DFT results

## OS2Y2 [#129]
rVV10 results
VRH shear modulus G: 16.71 GPa
E_Hill: 46.77 GPa
c11: 155.8 GPa
c12: 50.79 GPa
c13: 42.29 GPa
c33: 122.1 GPa

## SrFeCr2O8 [P-3m1], +2% uniaxial strain along [11-20]
mTASK results
average DOS within approximately ±0.4 eV of the Fermi level: 0.268 states/eV per atom
spin polarisation near the Fermi level: -99.96 %
highest spin moment of any atom: 4.127 Bohr magnetons

## zinc blende GeSi
PBEsol results
m_h* (harmonic average over directions): 0.146 m_e

## BaO6SrTi2 [#160]
BEEF-vdW results
ΔE_f: -3.2 eV per atom

## GaO6Y3 [#36]
HSE06 results
optical absorption threshold at 10 per micron: 6.319 eV
589 nm reflectivity: 9.826 %
n at 589 nm: 1.913
optical extinction coefficient at a wavelength of 589 nm: 0.000
n at 193 nm: 2.401
optical extinction coefficient at a wavelength of 193 nm: 0.176

## Fe4Hf3Sn [#166]
RPA@r²SCAN results
ΔE_f: -0.3 eV per atom

## C18H16N2O4 [#2], at a pressure of 1.5 GPa
r²SCAN+D3(BJ) results
volume per atom: 8 Å³/atom
experiment: C18H16N2O4 (P-1) at ambient pressure: volume 9.92 Å³/atom (293 K, diffraction)

## MgO3Zn2 [#119], +2% (110) biaxial strain, out-of-plane dimension fixed
r2SCAN results
theoretical direct band gap: 1.830 eV
experiment: MgO3Zn2 (alloy, P63mc): band gap 3.99 eV (film, optical transmission)

## Mg2Y3Sn [P-3m1], on the lattice of Mg2Y3Al
HSE06 results
theoretical band gap: 0.0 eV

## AlCu5 [#10]
PBEsol results
volume per atom: 12 Å³/atom

## HgPbTe2 [#38]
HSE06 results
theoretical band gap: 0.0 eV

## In2AlAs3 [Imm2]
PET-OMat-S+D3(BJ) (machine-learned potential) results
volume per atom: 26 Å³/atom

## GeHfO4 [#14]
MACE-MPA-0 (machine-learned potential) results
volume per atom: 11 Å³/atom
experiment: GeHfO4 (I41/a): volume 10.34 Å³/atom (diffraction)

## HfWSi2C4 [P3m1], P3m1 order with 30% unlike pairs
PET-OMAD-S (machine-learned potential) results
c44: 33.95 GPa
frequency of the highest optical mode at Γ in the computed cell: 874.4 cm-1
configurational energy relative to the ordered P3m1 structure containing 20% unlike pairs: 54.35 meV per atom
Hill-averaged Poisson ratio: 0.346
longitudinal wave velocity of the polycrystalline aggregate: 6.024 km/s
aggregate shear-wave velocity V_S: 2.920 km/s

## BeHgPbSe3 [#8]
HSE06 results
theoretical band gap: 1.7 eV

## AlNbO6Sr2 [#225], under biaxial strain of +1.5% in the (001) plane
r2SCAN results
volume per atom: 12 Å³/atom

## cubic CoO [#225], under biaxial strain of +1.6% in the (110) plane
LDA results
remark: not the ground state
magnetic moment per atom: 1.3 μ_B/atom

## UV2 [#227], uniaxially strained by +3% along [001]
N12 results
average DOS within approximately ±0.2 eV of the Fermi level: 2.133 states/eV per atom
E_strain: 7.487 meV per atom
uniaxial stress (+ tensile, − compressive): 5.156 GPa

## CO2 [P42/mnm], at 1 GPa
r²SCAN+D3(BJ) results
electron band mass: 0.72 m_e

## Ru3Si [#225]
PBEsol results
ΔE_f: 0.0 eV per atom

## CdSe4TiZn [#82]
HSE06 results
theoretical band gap: 2.1 eV

## HfZr5GaSb2 [Amm2], -2% biaxial strain in the (001) plane
PET-OMAD-S (machine-learned potential) results
E_strain: 9.103 meV per atom
average in-plane stress (tensile positive): -3.546 GPa

## Mg2Co2Ge [P4/mbm]
PBEsol results
average DOS within approximately ±0.2 eV of the Fermi level: 0.743 states/eV per atom
spin polarisation near the Fermi level: 2.41 %
VRH shear modulus G: 54.55 GPa
E_Hill: 140.9 GPa
c11: 201.0 GPa
c12: 131.3 GPa

## CHf3N2Zr [#160], uniaxially strained by +4.5% along [11-20]
PBEsol results
a-axis lattice constant: 3.216 Å
cell length c: 31.33 Å
density ρ: 11.54 g cm⁻³
mean nearest-neighbor separation: 2.210 Å
minimum first-shell coordination distance d_min of C: 2.203 Å
longest center-to-vertex distance in the C coordination polyhedron: 2.328 Å